{"compound": "C4H6I2N2Zn", "space_group": "#63", "system": "under 2 GPa", "method": "sX-LDA", "theoretical electronic band gap [eV]": 4.51}
{"compound": "Sc5IrIn4", "space_group": "P4/mmm", "system": "-1% biaxial strain in the (001) plane", "method": "r2SCAN", "theoretical electronic band gap [eV]": 0.00}
{"compound": "gadolinium silver oxide GdAgO2", "space_group": "#194", "method": "HSEsol", "theoretical electronic band gap [eV]": 3.84}
{"compound": "87R-SiC", "space_group": "#160", "system": "ε_biax = +1.6% in the (0001) plane", "method": "r2SCAN", "theoretical electronic band gap [eV]": 2.28, "experimental value": "unstrained SiC (hexagonal, P63mc): band gap 3.26 eV"}
{"compound": "tetragonal scheelite VBiO4", "space_group": "#88", "system": "-1% strain applied along the [001] axis", "method": "HSE06", "theoretical electronic band gap [eV]": 3.38}
{"compound": "AgCuCdSiS4", "space_group": "I-4", "method": "HSE06", "theoretical electronic band gap [eV]": 2.18}
{"compound": "Cr2Ti3C2N3", "space_group": "#107", "method": "r²SCAN+SOC", "theoretical electronic band gap [eV]": 0.00}
{"compound": "CH5NS2", "space_group": "#7", "system": "under 4 GPa", "method": "HISS", "theoretical electronic band gap [eV]": 2.46}
{"compound": "tin platinum telluride SnPt3Te8", "space_group": "#10", "system": "ε_biax = -1.5% in the (010) plane", "method": "PBEsol", "remark": "doubtful: it relaxed to a cell whose proportions differ from the given one's by over 8%", "theoretical electronic band gap [eV]": 0.00}
{"compound": "Mg3NiAu2", "space_group": "P4/mmm", "method": "LAK", "theoretical electronic band gap [eV]": 0.00}
{"compound": "CrWO4", "space_group": "P-1", "method": "PBEsol+DMFT", "theoretical electronic band gap [eV]": 0.43}
{"compound": "NiPt", "space_group": "Amm2", "system": "+1% uniaxial strain along [001]", "method": "PBEsol+SOC", "theoretical electronic band gap [eV]": 0.00, "experimental value": "unstrained Pt0.5Ni0.5 (alloy, disordered fcc, Fm-3m): band gap 0 eV (a metal, no gap)"}
{"compound": "gamma-SnCu3", "space_group": "#225", "system": "under 4 GPa", "method": "AM05", "theoretical electronic band gap [eV]": 0.00, "experimental value": "SnCu3 (Cmcm) at ambient pressure: band gap 0 eV (metallic, no gap)"}
{"compound": "Ta2CrZn intermetallic", "space_group": "#123", "method": "HSE06", "theoretical electronic band gap [eV]": 0.00}
{"compound": "Zn4Pb2SSe5", "space_group": "#156", "method": "B3PW91", "theoretical electronic band gap [eV]": 1.46}
{"compound": "MoPtGa", "space_group": "Cmmm", "system": "+2% uniaxial strain along [100], other dimensions held", "method": "MS-PBEl", "theoretical electronic band gap [eV]": 0.00}
{"compound": "indium gallium aluminum phosphide In2GaAlP4", "space_group": "#160", "system": "lattice parameters set to In2GaAlAs4 values", "method": "PBEsol", "theoretical electronic band gap [eV]": 0.38, "experimental value": "unstrained Al0.25Ga0.25In0.5P (alloy, F-43m): band gap 2.25 eV (disordered alloy, at direct-indirect crossover composition)"}
{"compound": "C14H4S12", "space_group": "#4", "system": "-2.4% strain applied along the [100] axis", "method": "PBEsol+D3(BJ)", "theoretical electronic band gap [eV]": 1.11}
{"compound": "cobalt selenide CoSe2", "space_group": "#12", "method": "HSE06", "theoretical electronic band gap [eV]": 0.00, "experimental value": "CoSe2 (phase not stated): band gap 0 eV (a metal, no gap)"}
{"compound": "AlInGaScN4", "space_group": "#6", "method": "LAK", "theoretical electronic band gap [eV]": 2.30}
{"compound": "Ge2TeSe", "space_group": "P4/mmm", "system": "-1% uniaxial strain along [110]", "method": "HSEsol", "theoretical electronic band gap [eV]": 0.00}
{"compound": "ScBr2I", "space_group": "#12", "system": "biaxially strained by +2.4% in the (001) plane, cell otherwise fixed", "method": "RS-DDH", "theoretical electronic band gap [eV]": 4.42}
{"compound": "magnesium mercury lead arsenide MgHgPb2As4", "space_group": "#82", "method": "TPSSh", "theoretical electronic band gap [eV]": 0.00}
{"compound": "NbV4Co intermetallic", "space_group": "#216", "method": "PBEsol", "theoretical electronic band gap [eV]": 0.00}
{"compound": "AgCu2Al4 intermetallic", "space_group": "#65", "method": "HSE06", "theoretical electronic band gap [eV]": 0.00}
{"compound": "quaternary Heusler CoFeCrGe", "space_group": "#216", "system": "ε_biax = +1.6% in the (001) plane", "method": "HSE12s", "theoretical electronic band gap [eV]": 0.00}
{"compound": "NiFe intermetallic", "space_group": "#166", "method": "HISS", "theoretical electronic band gap [eV]": 0.00}
{"compound": "copper oxide Cu2O", "space_group": "#225", "method": "PBEsol+SOC", "theoretical electronic band gap [eV]": 0.00, "experimental value": "Cu2O (phase not stated): band gap 2.1 eV (298 K, from conductivity slope or optical absorption edge, not stated which)"}
{"compound": "ZrIrCo4 intermetallic", "space_group": "#216", "system": "under uniaxial strain of +1.5% in the [001] direction, other dimensions fixed", "method": "HSE06", "theoretical electronic band gap [eV]": 0.00}
{"compound": "zirconium molybdenum oxide ZrMo2O8", "space_group": "#164", "method": "DD-RSH-CAM", "theoretical electronic band gap [eV]": 6.21}
{"compound": "ScPtAuCu intermetallic", "space_group": "#47", "system": "biaxially strained by +2.25% in the (001) plane, cell otherwise fixed", "method": "r2SCAN", "theoretical electronic band gap [eV]": 0.00}
{"compound": "Ag2Mn2AsS6", "space_group": "#12", "system": "C2/m ordered phase, 56% dissimilar pairs", "method": "HSE06", "theoretical electronic band gap [eV]": 0.00}